DFT results

| Formula | Space group | System | Theory | Remark | Result | experiment |
|---|---|---|---|---|---|---|
| Ca2H2ClBr | P4mm | - | PBE+D3(BJ) | - | unit cell dimension a 3.807 Å; lattice parameter c 7.259 Å; ρ_calc 3.118 g/cm3; ⟨dNN⟩ 2.504 Å; smallest first-neighbour distance of hydrogen 2.272 Å; largest H–ligand distance in the first coordination shell 2.325 Å | - |
| HfFe2 | Fd-3m, #227 | - | r²SCAN | - | elastic constant C44 110.1 GPa; largest single-site spin moment (m_max) 2.471 μB; Poisson's ratio νH in the Hill approximation 0.239; longitudinal sound speed in the polycrystalline material 5.064 km s⁻¹; speed of sound (shear waves, polycrystal) 2.965 km s⁻¹; elastic Debye temperature θD 401.4 K | - |
| HgZnS2 | P63mc, #186 | +0.75% strain applied along the [1-100] axis | r²SCAN | - | orientationally averaged effective hole mass (harmonic average) 0.281 m₀; strain energy 0.219 meV atom⁻¹; σ (uniaxial, tension positive) 0.466 GPa | - |
| α-PbO2-type SiO2 | - | - | PET-MAD-S 1.6 (machine-learned potential) | - | V/N 7.7 Å³ per atom | SiO2 (P3221): volume = 13.03 Å³/atom (diffraction) |
| SnGe7S2Se6 | Pm, #6 | biaxially strained by +1.6% in the (001) plane | PBE0@PBE | - | calculated lowest direct bandgap 1.885 eV | - |
| ZrNbCN | P3m1, #156 | - | GGA-PBE | - | ρ_calc 7.429 g/cm3; ⟨dNN⟩ 2.249 Å; unit cell dimension a 3.149 Å; lattice parameter c 5.469 Å; average distance from the Zr site to its 6 nearest neighbors 2.309 Å | - |
| AuCuSn2 | P3m1 | -2% uniaxial strain along [0001] | r²SCAN | - | average transverse strain 0.552 % | - |
| YTiGe | P4/nmm, #129 | biaxially strained by -2.4% in the (001) plane | MACE-MPA-0 (machine-learned potential) | - | strain energy 13.45 meV atom⁻¹; average in-plane stress (σxx + σyy)/2 (tensile > 0) -4.337 GPa | - |
| VNb2TaS8 | Cmmm, #65 | - | GGA-PBEsol | - | net magnetic moment μ 0.10 μB/atom | - |
| Sn5SeTe4 | I4/mmm, #139 | - | r²SCAN | doubtful: it includes the strain energy of another functional's geometry | ΔHf -0.28 eV atom⁻¹ | - |
| ZrSi5C3Ge3 | P3m1 | - | WC | - | DOS near EF (about ±0.4 eV) 0.243 states/eV per atom | - |
| Bi2RuAlO6 | P4/mmm, #123 | - | SevenNet-0 (machine-learned potential) | - | G_VRH 41.51 GPa; VRH Young's modulus 116.2 GPa; elastic constant C11 231.4 GPa; elastic constant C12 189.4 GPa; elastic constant C13 150.6 GPa; elastic constant C33 297.1 GPa | - |
| HfV3O8 | Pmmm, #47 | biaxially strained by +3% in the (001) plane | GGA-PBEsol | - | largest single-site spin moment (m_max) 1.091 μB; average in-plane stress (σxx + σyy)/2 (tensile > 0) 14.81 GPa | - |
| Al3V3N8 | P-6, #174 | - | GGA-PBE | doubtful: it includes the strain energy of another functional's geometry | ΔHf -0.92 eV atom⁻¹ | - |
| Zn2SSe | P3m1, #156 | +2.25% equibiaxial strain in (0001), other strain components zero | DFT-LDA | - | average electron effective mass 0.13 m₀ | - |
| HfZrNbN3 | P3m1, #156 | - | PET-MAD-S 1.6 (machine-learned potential) | - | ΔHf -1.70 eV atom⁻¹ | - |
| CdAl4O7 | C2/c, #15 | +1.2% strain applied along the [100] axis | PBE0@PBE | - | calculated lowest direct bandgap 5.611 eV | - |
| SrZrO3 | Cmcm, #63 | - | PBE0@PBE | - | calculated lowest direct bandgap 6.146 eV | - |
| B2 AuZn | Pm-3m, #221 | - | GGA-PBEsol | - | bulk modulus B0 143 GPa | bulk modulus = 122 GPa (neutron scattering in a pressure cell) |
| BeHg2Cd2Te5 | R3m | - | PBEsol+D3(BJ) | - | average electron effective mass 0.05 m₀ | - |
| NiWMo2 | Cmm2 | -1.6% uniaxial strain along [100] | EAM (force field) | - | V/N 14.9 Å³ per atom | - |
| HfNiGe | F-43m, #216 | +2% equibiaxial strain in (001), other strain components zero | GW (G0W0@PBE) | - | calculated lowest direct bandgap 1.911 eV | - |
| baddeleyite-type HfO2 | - | biaxially strained by -1% in the (100) plane | GW (G0W0@PBE) | - | calculated lowest direct bandgap 5.571 eV | unstrained HfO2 (monoclinic, P21/c): smallest direct gap = 5.61 eV (powder, 300 K, diffuse reflectance) |
| B2NP | P3m1, #156 | - | r²SCAN | - | DOS near EF (about ±0.4 eV) 0.221 states/eV per atom | - |
| CaCo2SnO6 | R32 | - | GGA-PBEsol | - | V/N 9.8 Å³ per atom | - |
| C15 CaAl2 | - | P = 1.5 GPa | DFT-LDA | - | DOS near EF (about ±0.2 eV) 0.473 states/eV per atom | - |
| In2Ga2SSe3 | P3m1, #156 | biaxially strained by +2% in the (0001) plane | GW (G0W0@PBE) | doubtful: the step to a band edge, which was taken from another method's bands, may not hold here | calculated lowest direct bandgap 0.306 eV | - |
| Ga3P2As | P3m1, #156 | same cell size and shape as In3P2As | PET-OMAD-S (machine-learned potential) | - | elastic constant C44 30.23 GPa; Poisson's ratio νH in the Hill approximation 0.020; longitudinal sound speed in the polycrystalline material 4.242 km s⁻¹; speed of sound (shear waves, polycrystal) 2.969 km s⁻¹; elastic Debye temperature θD 322.7 K | - |
| PbHgI4 | R-3m, #166 | - | DFT-LDA | - | average electron effective mass 0.42 m₀ | - |
| WMoO4 | Cmmm | - | GGA-PBEsol | - | ρ_calc 8.714 g/cm3; ⟨dNN⟩ 1.963 Å; unit cell dimension a 6.966 Å; unit-cell parameter b 6.994 Å; lattice parameter c 2.690 Å; average distance from the Mo site to its 6 nearest neighbors 2.019 Å | - |
| w-BN | P63mc | - | GGA-PBE | - | ρ_calc 3.455 g/cm3; ⟨dNN⟩ 1.567 Å; unit cell dimension a 2.554 Å; lattice parameter c 4.224 Å; average distance from the B site to its 4 nearest neighbors 1.571 Å | density = 3.48 g/cm³ (wurtzite, 300 K), a = 2.55, c = 4.215 Å (wurtzite (B4), X-ray powder diffraction) |
| PtWSe4 | P2/m | - | rev-vdW-DF2 | - | ρ_calc 8.920 g/cm3; ⟨dNN⟩ 2.542 Å; unit cell dimension a 5.552 Å; unit-cell parameter b 3.546 Å; lattice parameter c 6.574 Å; β (conventional cell) 91.81 ° | - |